DFT results

Formula; Symmetry; Functional; Remark; Calculated band gap Eg [eV]; lab value
Hf17TiO19N11; Cm; hybrid DFT (HSE06); -; 3.1; -
Zn20Si20AsN39; P1; DD-RSH-CAM with spin-orbit coupling; -; 3.9; -
Cs8K4SiTe3F10; No. 139; hybrid DFT (HSE06); -; 2.9; -
BaZn3O4; P3121; hybrid DFT (HSE06); -; 3.1; -
Ca3HgO2(O2)2; No. 5; hybrid DFT (HSE06); -; 3.1; -
TlCa6La6Ga17O6S36; No. 1; hybrid DFT (HSE06); -; 3.5; -
Li2AlBS4; I-4; hybrid DFT (HSE06); -; 4.1; -
defect chalcopyrite CdAl2Se4; I-4; GW (G₀W₀@r²SCAN); -; 3.7; band gap = 3.07 eV (single crystal, 85 K, transmittance and reflectance)
Sr16PbSn7O32; No. 10; r²SCANh; -; 4.0; -
Y7As3Se6; No. 162; hybrid DFT (HSE06); -; 1.0; -
BaPbGaTaO6; F-43m; DD-r²SCANH with spin-orbit coupling; -; 5.0; -
Si2C; No. 122; hybrid DFT (HSE06); -; 1.4; -
CsSe3S3; No. 2; hybrid DFT (HSE06); -; 1.7; -
ordered Sc0.2Ga0.8N; No. 36; hybrid DFT (HSE06); -; 3.7; -
ScS2; No. 71; hybrid DFT (HSE06); -; 1.5; -
K7La5H2O10; C2/m; HSEsol; -; 3.9; -
MnAl35ON35; P3m1; hybrid DFT (HSE06); -; 3.9; -
γ′-V2O5; Pnma; hybrid DFT (HSE06); -; 3.0; V2O5 (Pmmn): band gap = 2.2 eV
Cd2SiAs2Br2; No. 122; hybrid DFT (HSE06); -; 1.4; -
Li2NdAlO4; I-42m; hybrid DFT (HSE06); 4f levels left out; 6.4; -
BaRu(SO4)2; No. 12; HSEsol; -; 3.5; -
MgPdSe2; No. 131; hybrid DFT (HSE06); -; 1.2; -
SrAu2TiO4; No. 15; hybrid DFT (HSE06); -; 2.6; -
Sc4Pt5; P4/m; DFT (r2SCAN); -; 0.0; -